Simulation summary

1. hexagonal Sc$_{2}$SeTe$_{2}$ (No. 187), -1% biaxial strain in the (0001) plane: PET-OMAD-S (machine-learned potential) atomic volume 29 Å³/atom
2. Li6NbAsO8 (P2), +2% uniaxial strain along [010]: DFT-PBEsol atomic volume 9 Å³/atom
3. monoclinic magnesium zinc bismuth oxide (MgZnBi$_{4}$O$_{12}$) (No. 6), +1.6% biaxial strain in the (001) plane: PET-OMat-S+D3(BJ) (machine-learned potential) energy difference ΔE with respect to the unstrained lattice 4.211 meV/atom, half-trace of the in-plane stress tensor (compression negative) 2.954 GPa
4. orthorhombic potassium tantalum oxide (KTaO$_{3}$) (No. 38): DFT-PBE (remark: without LO-TO splitting) highest Γ-point phonon frequency 518 1/cm; vs experiment: KTaO3 (Pm-3m): highest zone-centre phonon 543 cm⁻¹ (powder, 300 K, infrared reflectivity)
5. orthorhombic ordered Hf$_{0.5}$Ti$_{1.5}$N (No. 38), +1% uniaxial strain along [010], other dimensions held: DFT-PBEsol average nearest-neighbor distance ⟨d$_{NN}$⟩ 2.093 Å, minimum first-shell distance around N 2.071 Å, largest N–ligand distance in the first coordination shell 2.192 Å
6. hexagonal PtSSe (No. 186): DFT-r2SCAN near-Fermi-level density of states (DOS, window half-width ≈ 0.2 eV) 0.552 states/eV per atom
7. cubic intermetallic Ni$_{2}$MnHg (No. 225): DFT-r2SCAN (remark: without LO-TO splitting) highest Γ-point phonon frequency 220 1/cm
8. tetragonal SnZrSrBaO$_{6}$ (No. 131): PBE0@PBE computed energy band gap 6.9 eV
9. tetragonal intermetallic MnPt$_{6}$Ni$_{5}$ (No. 123): DFT-PBE atomic volume 14 Å³/atom
10. tetragonal titanium mercury carbide (Ti$_{2}$HgC$_{2}$) (No. 99), +1.5% uniaxial strain along [110], other dimensions held: DFT-PBEsol computed energy band gap 0.0 eV
11. Ag (Fm-3m): DFT (LDA) compression modulus 139 GPa; vs experiment: bulk modulus 103.6 GPa (single crystal, from (C11+2C12)/3, ultrasonic)
12. orthorhombic Sb$_{2}$GeO$_{5}$ (No. 44): r2SCAN+D3(BJ) computed energy band gap 0.4 eV
13. monoclinic silver palladium chromium oxide (AgPd$_{2}$CrO$_{4}$) (No. 15): DFT-r2SCAN net magnetization 0.1 Bohr magnetons per atom
14. Mo3Nb3CN5 (P4mm): AM05 (remark: doubtful: it includes the strain energy of another functional's geometry) E$_{f}$ -0.8 eV per atom
15. tetragonal WO$_{3}$ (No. 129): MACE-MPA-0 (machine-learned potential) modulus of rigidity (Hill average) 94.63 GPa, Young's modulus E in the Hill approximation 240.3 GPa, energy relative to the P6/mmm phase -4.15 meV/atom, isotropic Poisson ratio (VRH) 0.269, polycrystalline longitudinal sound velocity 6.712 km/s, aggregate shear-wave velocity V$_{S}$ 3.771 km/s
16. tetragonal Nb$_{2}$ZrHfBa$_{4}$O$_{12}$ (No. 123): DFT-PBE near-Fermi-level density of states (DOS, window half-width ≈ 0.4 eV) 0.213 states/eV per atom